DFT results

Task: estimate the DFT-r2SCAN result for LaBTeO5 (Pbca, no. 61).
Answer: calculated min. direct gap 4.37 eV and calculated band gap including spin-orbit coupling 4.34 eV

Q: What does DFT-r2SCAN give for alpha-argentic fluoride (Pbca, no. 61)?
A: The calculated min. direct gap is 0.90 eV.
Experiment gives it a band gap of 2.2 eV (alpha-AgF2, ceramic, spectroscopic ellipsometry).

Q: What does r²SCAN+rVV10 give for VF5 (Pnma)?
A: The calculated min. direct gap is 3.29 eV.

Q: What does DFT-HSE06 give for Sr6YRh(BO3)6 (R-3, no. 148)?
A: The calculated min. direct gap is 4.41 eV and the calculated band gap including spin-orbit coupling is 4.32 eV.

Task: estimate the DFT-HSE06 result for potassium sesquioxide (Cc, no. 9).
Answer: calculated min. direct gap 0.29 eV

Q: What does DFT-HSE06 give for Cs2Mg3NpF12 (R-3m, no. 166)?
A: The calculated min. direct gap is 4.18 eV.

Q: What does r²SCAN+rVV10 give for LiSc(IO3)4 (P-1, no. 2)?
A: The calculated min. direct gap is 3.86 eV and the calculated band gap including spin-orbit coupling is 3.80 eV.

Task: estimate the DFT-HSE06 result for In2SnSe5 (P1, no. 1).
Answer: calculated min. direct gap 1.74 eV, calculated band gap including spin-orbit coupling 1.67 eV and calculated spin-orbit-corrected direct band-gap energy 1.67 eV